Computed values

ordered TiSi₀.₅Ge₀.₅ [No. 47], +1% (001) biaxial strain, out-of-plane dimension fixed; GGA-PBE; DOS within ~0.2 eV of EF: 0.619 states/eV per atom; elastic strain energy: 3.043 meV atom⁻¹; avg. in-plane stress (+ = tension): 3.114 GPa
ZrSi₂N₄ [No. 160], biaxially strained by +3.6% in the (0001) plane; GGA-PBEsol (remark: doubtful); calculated smallest direct gap: 2.362 eV
MnCoB2 [Pmn21], +2.4% uniaxial strain along [001]; GGA-PBE; magnetic moment per atom: 0.49 μB per atom; vs experimental value: unstrained Co0.5Mn0.5B (alloy, Pnma): saturation moment per atom 0.4245 μB (VSM)
MnSnTi₂O₆ [No. 146]; GGA-PBEsol; cell volume per atom: 11.3 A^3/atom